DFT-HSE06 run on BiSb3Te6 [C2/m, #12] finished: calculated band gap = 0.55 eV [measured: BiSb3Te6 (alloy, R-3m): band gap = 0.17 eV (FTIR absorption edge)]
DFT-r2SCAN run on Sc2Bi2La2Sr3O7 [I4/mmm, #139] finished: width of the clear window above the lowest plasmon = 1.06 eV, width of the hyperbolic range of photon energy = 1.61 eV, chroma C* = 24, lightness L* = 39, redness a* = 21, yellowness b* = -12
DFT-r2SCAN run on CrAg2IO6 [R3, #146] finished: density = 6.28 g/cm³, energy above competing phases = 90 meV/atom, cohesive energy = 3.57 eV/atom
DFT-r2SCAN run on VO [Cmcm, #63] finished: volume = 9.7 Å³/atom [measured: VO (Fm-3m): volume = 8.74 Å³/atom (diffraction)]
DFT-r2SCAN run on SnGaNaO4 [Pnma, #62] finished: volume = 11.0 Å³/atom
r2SCAN+U+rVV10 run on CuCaO2 [Cmcm, #63] finished: formation energy = -2.05 eV/atom
r2SCAN+rVV10 run on NO2F [Cmcm, #63], (021) face finished: surface energy = 0.11 J/m2
DFT-r2SCAN run on ScV5C6 [C2/m] finished: shear modulus = 204 GPa, Young's modulus = 495 GPa
r2SCAN+rVV10 run on ordered BeSe0.5S0.5 [I-42d, #122] finished: magnetic moment = 0.00 μB/atom
r2SCAN+rVV10 run on Al2AgNaO4 [P2_1, #4] finished: magnetic moment = 0.00 μB/atom
r2SCAN, for the best-conducting or the mean polarisation run on Cu3Mg [Pm-3m, #221] finished: energy of the lowest plasmon for the best-conducting or the mean polarisation = 9.91 eV
G0W0@r2SCAN run on BSO4F [P3, #143] finished: calculated least direct gap by G0W0 with spin-orbit coupling = 11.22 eV, calculated excess of the least direct gap over the band gap by G0W0 with spin-orbit coupling = 0.09 eV